Pt$_{2}$Co$_{3}$Fe$_{5}$ [P4/mmm, #123] by PBE (remark: doubtful: it includes the strain energy of another functional's geometry) => energy of formation -0.13 eV per atom
InSe [I4/mcm, #140] by MACE-MPA-0 (machine-learned potential) => volume 29.3 Å³ per atom
TiN by PBE+D2 (remark: without LO-TO splitting) => top optical phonon 508 cm⁻¹
NbReSSe3 [P3m1] by LAK (remark: doubtful: it includes the strain energy of another functional's geometry) => energy of formation -0.54 eV per atom
ZrCe [R$\bar{3}$m, #166], biaxial ε$_{∥}$ = +1.5%, (0001) plane by RPBE => computed band gap 0.00 eV
Nb$_{2}$WC$_{3}$ [P$\bar{3}$m1, #164], biaxial ε$_{∥}$ = -1%, (0001) plane by vdW-DF2 => density of states within about 0.2 eV of the Fermi level 0.427 states/eV per atom
HfSrP$_{2}$ [R$\bar{3}$m, #166] by LDA => volume 21.4 Å³ per atom
corundum V2O3 [R-3c] by MACE-MPA-0 (machine-learned potential) (remark: not the ground state) => volume 10.7 Å³ per atom [measured: volume 9.86 Å³/atom (diffraction)]